As measured, BP (F-43m) has a smallest direct gap of 4.25 eV (film, photo- and electroreflectance). zinc-blende BP (F-43m) (-3% uniaxial strain along [111], other dimensions held) was studied in hybrid DFT (HSE06), where its computed lowest direct bandgap equals 4.062 eV.

the cadmium arsenide CdAs2 (I4122) ((001) biaxial strain, ε = -0.8%) was studied in PET-OMat-S (machine-learned potential), where its Tr(κL)/3 at 300 K equals 2.151 W/(m·K), its lattice thermal conductivity perpendicular to the c axis at 300 K equals 1.586 W/(m·K), its c-axis component of the lattice thermal conductivity tensor at 300 K equals 3.279 W/(m·K) and its orientation-averaged phonon thermal conductivity at 300 K for isotopically pure material equals 2.162 W/(m·K).

Experiment gives TaC (Fm-3m) a volume of 11.04 Å³/atom (diffraction). rock-salt TaC (Fm-3m) was studied in MACE-MPA-0 (machine-learned potential), where its cell volume per atom equals 11 Å³ per atom.

fcc Ti ((111) biaxial strain, ε = -0.8%) was studied in PET-OMAD-S (machine-learned potential), where its strain energy equals 1.175 meV/atom and its average in-plane stress (tensile positive) equals -1.464 GPa.